First-principles data

With HSE, we obtain for lithium magnesium hafnium nitride (Li2Mg2Hf3N6) (#166) a computed minimum vertical gap between the valence and conduction bands of 3.30 eV and a computed electronic band gap Eg with SOC included of 2.37 eV. Calculations on Zr5C4 (R-3m) with r²SCAN (remark: the magnetic order is undecided) yield a maximum on-site magnetic moment of 0.06 μB, a μ_0M_s of 0.03 T and a magnitude of the spin polarisation of the Fermi-level density of states of 29 %. With r²SCAN, we obtain for LaCo4P12 (Im-3) a volume per atom of 14 Å³ per atom. With r²SCAN+rVV10, we obtain for PbGeTeO6 (#149) a volume per atom of 14 Å³ per atom. Calculations on lead sulfide (PbS) (#2) with r²SCAN+rVV10 yield a volume per atom of 27 Å³ per atom. Experimentally, PbS (Fm-3m) has a volume of 26.15 Å³/atom (diffraction). With r²SCAN, we obtain for Nb4V6Pt5B18 (P-3m1) a crystal density of 9.57 g/cm3, a formation energy ΔEcp relative to the most competing phases of 97 meV/atom, a cohesive energy of the solid of 6.51 eV/atom and a Fermi-level density of states of 0.52 per eV per atom. Calculations on sodium vanadium oxide (Na2V3O8) (#100) with r²SCAN+U yield an E_f of -2.4 eV/atom. With r²SCAN, we obtain for neptunium niobium carbide (NpNbC2) (#166) an E_f of -0.5 eV/atom. With HSE, we obtain for Al4Si12C15 (#217) a volume per atom of 11 Å³ per atom. Calculations on β-Nb2N with r²SCAN yield a rigidity modulus of 135 GPa and a modulus of elasticity of 348 GPa. With r²SCAN+D4, we obtain for platinum thorium nitride (PtTh2N2) (#164) a computed energy gap of 0.6 eV. With r²SCAN, we obtain for Ni2Pt2H (R-3m) a net magnetization of 0.0 Bohr magnetons per atom.